Calculated properties

| Formula | Symmetry | Case | measured | Functional | Remark | Result |
|---|---|---|---|---|---|---|
| MAX-phase niobium gallium carbide | - | +1.6% (10-10) biaxial strain | - | PBEsol+DMFT | - | largest lasting moment of a d shell in the paramagnet 0.000 μB; largest instantaneous moment of a d shell 1.696 μB; mass enhancement of the quasiparticles 1.082 |
| ZrRu3B | Pm-3m, #221 | - | - | HISS+SOC | - | bulk modulus 280 GPa |
| Mo3Ir | P2/m, #10 | - | Mo3Ir (Pm-3n): band gap = 0 eV (a metal, no gap) | HSE | - | calculated band gap 0.00 eV |
| SnBrI3 | P21, #4 | at 3 gigapascals | - | LDA | - | volume 33.7 Å³/atom |
| SrAu2CuGe | Imm2, #44 | - | - | BEEF-vdW | - | volume 22.3 Å³/atom |
| Mg4Te5O3 | R3, #146 | - | - | GGA-PBEsol | - | bulk modulus 58 GPa |
| MnRu2Sn | P4/mmm, #123 | - | - | HSE | - | calculated band gap 0.00 eV |
| ZrTiNi2Ge4 | P4mm, #99 | at 5 gigapascals | - | GGA-PBEsol | - | lowest optical phonon at the zone centre (negative if imaginary) 102.9 cm⁻¹ |
| CaMg2H6 | P4/mmm | +2.4% biaxial strain in the (110) plane | - | HSE | - | calculated smallest direct gap 3.471 eV |
| Ru4AlGe3 | Im-3m, #229 | - | - | WC | doubtful: it includes the strain energy of another functional's geometry | energy of mixing from RuAl and RuGe in the Pm-3m structure -23.16 meV/atom |
| CaSe (calcium selenide) | R3m, #160 | cell parameters taken from SrSe | unstrained CaSe (Fm-3m): band gap = 3.85 eV | GW (G₀W₀@HSE06) | - | calculated band gap 3.69 eV |
| MgNb2Si2 | P4/mbm, #127 | cell parameters taken from MgMo2Si2 | - | GGA-PBEsol | - | resistivity from phonons at 300 K (in the basal plane) 47.59 μΩ cm; resistivity from phonons at 300 K (along c) 15.14 μΩ cm; electron-phonon coupling constant λ 0.456; electrons' mean free path at 300 K 5.488 nm |
| Hf2TiS6 | P-3m1 | +1% biaxial strain in the (0001) plane | - | MACE-MPA-0+D3(BJ) (machine-learned potential) | - | volume 21.0 Å³/atom |
| Al5P3Bi2 | R3m | on the lattice of Al5P3Sb2 | - | r²SCAN+D4 | - | calculated band gap 0.00 eV |
| SrAgPt2Sn | I-4m2 | - | - | GAM | without LO-TO splitting | highest zone-center phonon frequency 129 cm-1 |
| Cd2HgSSe2 | Cmc21 | - | - | r²SCAN | - | calculated band gap 0.67 eV |
| Cs (cesium) | R-3m, #166 | - | - | TM | - | resistivity times mean free path, ρλ (in the basal plane) 29.35 10⁻¹⁶ Ω m²; resistivity times mean free path, ρλ (along c) 28.75 10⁻¹⁶ Ω m² |
| La2CN2O2 | P-3m1, #164 | - | - | r²SCAN | - | volume 16.6 Å³/atom |
| Sr2Ni2Ru2Si3Ge | C2, #5 | - | - | r²SCAN | - | formation energy -0.63 eV/atom |
| Al2PAs | P3m1 | +2.4% biaxial strain in the (0001) plane | - | r²SCAN | - | lowest optical phonon at the zone centre (negative if imaginary) 95.86 cm⁻¹; mean lattice thermal conductivity at 300 K 52.80 W/(m K); lattice thermal conductivity across the c axis at 300 K 58.34 W/(m K); lattice thermal conductivity along the c axis at 300 K 41.70 W/(m K); mean lattice thermal conductivity at 300 K with a single isotope of each element 52.80 W/(m K) |
| Zr2Ag3 | P4/nmm | +2% biaxial strain in the (100) plane, other dimensions held | - | PET-MAD-S 1.6 (machine-learned potential) | - | lowest optical phonon at the zone centre (negative if imaginary) 47.38 cm⁻¹ |
| CaIn2PbBr6 | R3, #146 | - | - | sX-LDA | - | calculated band gap 3.38 eV |
| NaCa2AsO | P4/mmm, #123 | - | - | B3PW91 | - | calculated band gap 2.15 eV |
| TaWMo2Si8 | Pmmm, #47 | - | - | r²SCAN | - | electron-phonon coupling constant λ 0.232; electrons' mean free path at 300 K 11.07 nm |
| Cr3WCu4Al4 | I4mm, #107 | - | - | BEEF-vdW | - | formation energy -0.13 eV/atom |
| LaScN2 | Cmmm, #65 | - | - | GGA-PBEsol | - | formation energy -1.48 eV/atom |
| CsLiS | P-6m2, #187 | cell parameters taken from CsLiSe | - | HSE | - | calculated band gap 3.22 eV |
| C6N4 (TCNE) | P21/c, #14 | at 1 gigapascals | - | HSEsol | - | calculated smallest direct gap 2.893 eV |
| BaCaGe4O10 | P1, #1 | - | - | HSE | - | calculated band gap 4.20 eV |
| MgLa2GeO6 | R-3, #148 | at 20 gigapascals | - | PET-OMAD-S (machine-learned potential) | without LO-TO splitting | highest zone-center phonon frequency 809 cm-1 |
| Y4CS2 | Cmmm | - | - | SevenNet-l3i5 (machine-learned potential) | - | shear modulus (Hill average) 31.13 GPa; Young's modulus (Hill average) 76.39 GPa; Poisson's ratio (Hill average) 0.227; longitudinal speed of sound in a polycrystal 4.496 km/s; transverse speed of sound in a polycrystal 2.672 km/s; elastic Debye temperature 307.5 K |
| LaCuO3 | Ama2 | - | - | GGA-PBEsol | doubtful | mean electronic relative permittivity 7.263; long-wavelength refractive index (mean over directions) 2.695 |